Calculated properties

## TiAlAs (No. 43), +1.2% biaxial strain in the (001) plane
DFT-r2SCAN results
density of electronic states g(E) within roughly 0.2 eV on either side of the Fermi level: 0.329 states/eV per atom
elastic strain energy: 4.376 meV/atom
average in-plane stress (σxx + σyy)/2 (tensile > 0): 3.872 GPa

## LuGe2 (No. 65), +2% biaxial strain in the (100) plane
DFT-r2SCAN results
density of electronic states g(E) within roughly 0.2 eV on either side of the Fermi level: 0.392 states/eV per atom
elastic strain energy: 7.245 meV/atom
average in-plane stress (σxx + σyy)/2 (tensile > 0): 2.604 GPa

## Au2PdSn2Sb (No. 115)
DFT-PBEsol results
density of electronic states g(E) within roughly 0.2 eV on either side of the Fermi level: 0.431 states/eV per atom

## HfRuC (P-62m)
BLYP results
density of electronic states g(E) within roughly 0.2 eV on either side of the Fermi level: 0.472 states/eV per atom

## MgAg2In (No. 225)
DFT-r2SCAN results
remark: doubtful: the k-mesh, or the interpolation on it, may be too coarse
density of electronic states g(E) within roughly 0.2 eV on either side of the Fermi level: 0.200 states/eV per atom
⟨vF⟩: 14.78 10⁵ m/s

## Pt3In5Al (No. 156), -1.5% uniaxial strain along [0001]
DFT-PBEsol results
density of electronic states g(E) within roughly 0.2 eV on either side of the Fermi level: 0.385 states/eV per atom
longitudinal stress in uniaxial tension (+) or compression (−): -1.273 GPa

## Ge5Si2C3 (Cm), at 12 GPa
DFT-r2SCAN results
density of electronic states g(E) within roughly 0.2 eV on either side of the Fermi level: 0.210 states/eV per atom

## CoP4 (Immm), at 12 GPa
PW91 results
density of electronic states g(E) within roughly 0.2 eV on either side of the Fermi level: 0.478 states/eV per atom

## SrTi2ZrO6 (P4/mmm), at 8 GPa
DFT-r2SCAN results
density of electronic states g(E) within roughly 0.2 eV on either side of the Fermi level: 0.470 states/eV per atom

## Hf3Zr2B4N (No. 160)
DFT-PBEsol results
density of electronic states g(E) within roughly 0.2 eV on either side of the Fermi level: 0.363 states/eV per atom

## MoSn2Se6 (No. 12)
DFT-r2SCAN results
remark: not the ground state
density of electronic states g(E) within roughly 0.2 eV on either side of the Fermi level: 0.352 states/eV per atom
degree of spin polarisation around EF: 40.10 %
largest atomic spin magnetic moment: 1.510 Bohr magnetons

## δ-HfN
DFT (LDA) results
density of electronic states g(E) within roughly 0.2 eV on either side of the Fermi level: 0.295 states/eV per atom
⟨vF⟩: 11.15 10⁵ m/s
arithmetic mean of the Voigt and Reuss shear moduli: 177.5 GPa
aggregate Young's modulus Y (VRH): 446.8 GPa
C11: 689.7 GPa
C12: 118.4 GPa
experiment: shear modulus 174 GPa (rock salt), Young's modulus 530 GPa (fcc), C11 679 GPa (295 K, neutron scattering), C12 119 GPa (rock salt)

## TaWMo2P4 (No. 25), +0.8% biaxial strain in the (001) plane
revPBE+SOC results
density of electronic states g(E) within roughly 0.2 eV on either side of the Fermi level: 0.381 states/eV per atom

## SrMn2BiO6 (No. 107), -1.2% uniaxial strain along [100]
DFT-PBEsol results
density of electronic states g(E) within roughly 0.2 eV on either side of the Fermi level: 0.126 states/eV per atom
degree of spin polarisation around EF: 88.60 %
largest atomic spin magnetic moment: 2.764 Bohr magnetons
elastic strain energy: 1.187 meV/atom
longitudinal stress in uniaxial tension (+) or compression (−): -2.903 GPa

## ZrSnTe (P4/nmm), on the lattice of ZrGeTe
DFT-PBE results
density of electronic states g(E) within roughly 0.2 eV on either side of the Fermi level: 0.265 states/eV per atom
arithmetic mean of the Voigt and Reuss shear moduli: 73.64 GPa
aggregate Young's modulus Y (VRH): 187.1 GPa
C11: 210.6 GPa
C12: 131.8 GPa
C13: 83.14 GPa

## SbNbS4 (No. 156)
PBE+D3(BJ) results
density of electronic states g(E) within roughly 0.2 eV on either side of the Fermi level: 0.614 states/eV per atom